| Crystal | Symmetry | System | Method | Remark | Result | measured |
|---|---|---|---|---|---|---|
| Ge3C | P-3m1 | - | DFT (LDA) | - | lowest optical-branch frequency at the BZ center (negative for an imaginary mode) 51.00 1/cm | - |
| HfMoSn | I4mm | - | PET-OMat-S (machine-learned potential) | - | lowest optical-branch frequency at the BZ center (negative for an imaginary mode) 143.3 1/cm | - |
| Ca₂Ag₃La | P4/mmm | - | DFT-PBEsol | - | lowest optical-branch frequency at the BZ center (negative for an imaginary mode) 54.59 1/cm | - |
| LiAgF2 | P63/mmc | - | DFT (r2SCAN) | - | lowest optical-branch frequency at the BZ center (negative for an imaginary mode) 45.65 1/cm; orientationally averaged electronic relative permittivity εr,∞ 3.152; mean long-wavelength refractive index 1.775; linear birefringence (e-ray index minus o-ray index) -0.093 | - |
| Al₂B | P-3m1 | - | DFT (LDA) | - | lowest optical-branch frequency at the BZ center (negative for an imaginary mode) 273.5 1/cm | - |
| Cu₂GeSTeSe | P2₁ | - | DFT (r2SCAN) | - | lowest optical-branch frequency at the BZ center (negative for an imaginary mode) 48.76 1/cm | - |
| hcp Ag | P63/mmc | +1% biaxial strain in the (11-20) plane | HSEsol | - | lowest optical-branch frequency at the BZ center (negative for an imaginary mode) 69.03 1/cm | - |
| Ag₂ZnSnS₄ (silver zinc tin sulfide) | I-42m | +1.5% biaxial strain in the (001) plane, other dimensions held | BEEF-vdW | - | lowest optical-branch frequency at the BZ center (negative for an imaginary mode) 43.24 1/cm | - |
| BeHg₄S₃Te₂ | R3m | - | DFT (r2SCAN) | - | lowest optical-branch frequency at the BZ center (negative for an imaginary mode) 17.97 1/cm | - |
| ordered Cd₀.₂Mg₀.₈O | I-4m2 | +2.25% shear strain between [001] and [100] | DFT-PBEsol | - | lowest optical-branch frequency at the BZ center (negative for an imaginary mode) 76.48 1/cm; orientationally averaged electronic relative permittivity εr,∞ 3.602; mean long-wavelength refractive index 1.898 | - |
| Ga3In2N4Sb | Cm | - | DFT (r2SCAN) | - | lowest optical-branch frequency at the BZ center (negative for an imaginary mode) 53.83 1/cm | - |
| PbTe₂ | I4/mcm | - | DFT (LDA) | - | lowest optical-branch frequency at the BZ center (negative for an imaginary mode) -27.41 1/cm | - |
| Ag₅Pd | R32 | - | EAM (force field) | - | lowest optical-branch frequency at the BZ center (negative for an imaginary mode) 69.01 1/cm | - |
| TiWSSe3 | P3m1 | - | GFN1-xTB (tight binding) | doubtful: it relaxed to a cell whose proportions differ from the given one's by over 8% | lowest optical-branch frequency at the BZ center (negative for an imaginary mode) 11.12 1/cm | - |
| chalcopyrite CdGeP2 | I-42d | -1% biaxial strain in the (110) plane | DFT (r2SCAN) | - | lowest optical-branch frequency at the BZ center (negative for an imaginary mode) 63.51 1/cm | - |
| B1 titanium carbide | - | +0.75% uniaxial strain along [001] | DFT-PBEsol | - | lowest optical-branch frequency at the BZ center (negative for an imaginary mode) 521.8 1/cm; basal-plane resistivity due to electron-phonon scattering at 300 K 12.60 uOhm cm; ρph(300 K) along c 13.01 uOhm cm; dimensionless electron–phonon coupling λel-ph 0.200; electron mean free path (EMFP) at 300 K 21.25 nm | unstrained TiC (Fm-3m): resistivity 68 μΩ cm (295 K, handbook value); unstrained TiC (cubic, Fm-3m): resistivity 52.5 μΩ cm |